LDA gives the magnesium silver carbide MgAgC2 (space group P-6m2) (at p = 6 GPa) a volume of 13.2 Å³/atom. PBEsol predicts that the thallium sodium barium iodide TlNaBa2I6 (space group P4/mmm) has a volume of 57.8 Å³/atom. PBEsol gives FeNiB (space group Ima2) a volume of 8.6 Å³/atom. PBEsol gives Bi-IV (space group Cmce) (-1.6% biaxial strain in the (001) plane) a volume of 30.4 Å³/atom. Experiment gives unstrained Bi (R-3m) a volume of 35.38 Å³/atom (diffraction). SevenNet-0 (machine-learned potential) predicts that the ruthenium cobalt nickel silicide RuCo2NiSi8 (space group R3m) (-4.5% uniaxial deformation along [11-20]) has a volume of 13.5 Å³/atom. r2SCAN predicts that the lead zinc sulfide PbZnS2 (space group P-4m2) has a volume of 26.4 Å³/atom. AM05 gives Ta2MoCN2 (space group Amm2) a volume of 11.1 Å³/atom. PET-OMat-S (machine-learned potential) gives the cobalt nickel silicide CoNi3Si8 (space group Pmmm) (-0.75% (001) biaxial strain) a volume of 13.0 Å³/atom.